Formula; Space group; Case; Theory; Remark; Result; measured
Y2GaSi2; Immm, orthorhombic; -; DFT (r2SCAN); -; net magnetization 0.00 μB/atom; -
Li2MgGa; P4/nmm, tetragonal; -; DFT (r2SCAN); -; net magnetization 0.00 μB/atom; -
CuBe2AlTe4; I-4, tetragonal; -; DFT (r2SCAN); -; volume per atom 24.9 A^3/atom; -
Th3PoO8(111) surface; Pm-3m, cubic; -; DFT (r2SCAN); -; specific surface energy 0.88 J m⁻²; -
PbBi3; P-3m1, trigonal; -; r2SCAN+rVV10; -; bulk modulus 38 GPa; -
Ti3Mo4C7; P3m1, trigonal; -; DFT (r2SCAN); -; net magnetization 0.00 μB/atom; -
HfZrCl8; Cc, monoclinic; -; hybrid DFT (HSE06); -; calculated Eg 4.14 eV; -
monoclinic ZrO2(11-1) surface; P21/c, monoclinic; -; DFT (r2SCAN); -; ionization potential 6.83 eV; -
CsFeF6(10-10) surface; R-3, rhombohedral; -; r2SCAN+U; perhaps lowered by a distortion; specific surface energy 0.11 J m⁻²; -
CuO; P42/m, tetragonal; temperature: 300; Boltzmann equation in r2SCAN+U; without scattering by spins; "r2SCAN+U direction-averaged lattice thermal conductivity κL at 300 K 24.5 W/(m·K); smallest principal value of the lattice thermal conductivity tensor at 300 K from the Boltzmann transport equation with r²SCAN+U 23.44 W/(m·K); ratio of κph along the most conductive direction to that along the least conductive (300 K, Boltzmann equation, r²SCAN+U) 1.07"; CuO (C2/c): thermal conductivity 17.7 W/(m K) (ceramic, 310.9 K)
BaZrCl6; R-3, rhombohedral; -; r2SCAN+rVV10; -; net magnetization 0.00 μB/atom; -
Ge3Te2Cl6; P-3, trigonal; wavelength: 555, thickness: 200; r2SCAN+rVV10, from the optical spectrum; -; intraband plasma frequency 2.08 eV; -
Ta2Nb4GaAl3; Amm2, orthorhombic; spin-orbit: if heavy; the Boltzmann equation for a metal (on r2SCAN's electron-phonon coupling, with PBEsol's spin-orbit correction); -; "intrinsic (phonon-limited) resistivity ρ at 300 K 19.40 micro-ohm cm; ρph(300 K) along the best-conducting direction (r2SCAN, SOC-corrected where applicable) 10.16 micro-ohm cm; r2SCAN electrical resistivity anisotropy ratio (max/min, including any SOC correction) 3.52; electron λ_mfp (300 K, r2SCAN, any SOC correction applied) 10.9 nm; τ_Drude (300 K, r2SCAN, SOC-corrected where applicable) 20.7 fs; r2SCAN resistivity of a square wire of width 8 nm at 300 K, including any spin-orbit correction 18.8 micro-ohm cm"; -
Mg3N2; R-3c, rhombohedral; -; DD-r2SCANH; -; calculated Eg 2.93 eV; Mg3N2 (anti-bixbyite, Ia-3): band gap 2.8 eV
Cu3PO4; P-3m1, trigonal; -; r2SCAN+rVV10; -; net magnetization 0.00 μB/atom; -
CsICl2; P63/mmc, hexagonal; -; HSE06+D3; -; volume per atom 36.0 A^3/atom; CsICl2 (R-3m): volume 35.27 Å³/atom (diffraction)
YBiB15C11N15H26Te3; P1, triclinic; -; hybrid DFT (HSE06); -; calculated Eg 1.80 eV; -
AlN; R-3c; -; HSE06, on the structure from r2SCAN, of the electrons alone, at long wavelengths; -; "HSE06-calculated refractive-index anisotropy Δn 0.003; n (HSE06) 1.847"; AlN (P63mc): refractive index 2.15 (infrared)
MgHfN2; I41/amd, tetragonal; -; hybrid DFT (HSE06); -; net magnetization 0.00 μB/atom; -
ZrSiSe; P4/nmm, tetragonal; spin-orbit: if heavy; DFT (r2SCAN); -; "ρph(300 K) along the best-conducting direction (r2SCAN, SOC-corrected where applicable) 14.90 micro-ohm cm; r2SCAN electrical resistivity anisotropy ratio (max/min, including any SOC correction) 3.97; electrical resistivity due to phonon scattering at 77 K in the Ziman approximation, using r2SCAN with any correction for spin-orbit interaction 1.97 micro-ohm cm; phonon-limited TCR at 300 K (r2SCAN, including any SOC correction) 0.401 % per K; τ_Drude (300 K, r2SCAN, SOC-corrected where applicable) 57.3 fs; ωp (r2SCAN + SOC correction, if any) 2.07 eV"; -
Co7Ni8Ga; Cmmm, orthorhombic; -; DFT (r2SCAN); -; "maximum local magnetic moment 2.01 Bohr magnetons; net magnetization 1.20 T; magnitude of the spin polarization at the Fermi level 71 %; energy gain of the FM state over the most stable alternative spin configuration 18 meV per magnetic atom"; -
BaHfSe3; P21/c, monoclinic; -; DFT (r2SCAN); -; volume per atom 29.1 A^3/atom; -
Ti2NbCN2; R3m, rhombohedral; -; r2SCAN with the coupling to phonons; -; electronic heat capacity coefficient γel (r2SCAN functional) 6.20 mJ/(mol K²); -
BaLaGaO4; P212121, orthorhombic; -; hybrid DFT (HSE06); -; "calculated minimum direct band gap 5.66 eV; calculated band gap in the presence of spin-orbit coupling 5.63 eV"; -
KBaCu2Sb2; Pnnm, orthorhombic; -; the Boltzmann equation for a metal (r2SCAN, scaled by Ziman's formula, with PBEsol's spin-orbit correction); -; electrical resistivity due to phonon scattering at 77 K in the Ziman approximation, using r2SCAN with any correction for spin-orbit interaction 3.86 micro-ohm cm; -
Na5C4S2; Cmcm, orthorhombic; NM calculation; DFT (r2SCAN); -; "mass density 1.97 g/cm3; energy of cohesion 4.45 eV per atom; Fermi-level density of states 0.129 per eV per atom"; -
TiPdPb(001) surface; P-4, tetragonal; -; DFT (r2SCAN); may be polar; specific surface energy 1.36 J m⁻²; -
Na4AgAu; I422, tetragonal; -; DFT (r2SCAN); -; net magnetization 0.00 μB/atom; -
Na6MnO4; P63mc, hexagonal; -; hybrid DFT (HSE06); -; calculated Eg 1.96 eV; -
Ca3Sc2S5; R-3m, rhombohedral; -; r2SCAN+rVV10; -; "mass density 3.01 g/cm3; formation energy with respect to competing phases 30 meV/atom; energy of cohesion 5.37 eV per atom; Fermi-level density of states 0.22 per eV per atom"; -
CH2ClF(011) surface; P21, monoclinic; -; r2SCAN+rVV10; -; specific surface energy 0.19 J m⁻²; -
Sr2HfO4; Pbam, orthorhombic; -; hybrid DFT (HSE06); -; calculated minimum direct band gap 5.00 eV; -